Calculated properties

- MgGa2 [Fd-3m]: PET-OMAD-S (machine-learned potential) cell volume per atom 18.6 A^3/atom; vs observed: MgGa2 (P63/mmc): volume 19.01 Å³/atom (diffraction)
- AgLa5 [P4/mmm, No. 123], ε_biax = +3% in the (110) plane: PBEsol lowest optical-branch frequency at the BZ center (negative for an imaginary mode) 37.39 cm-1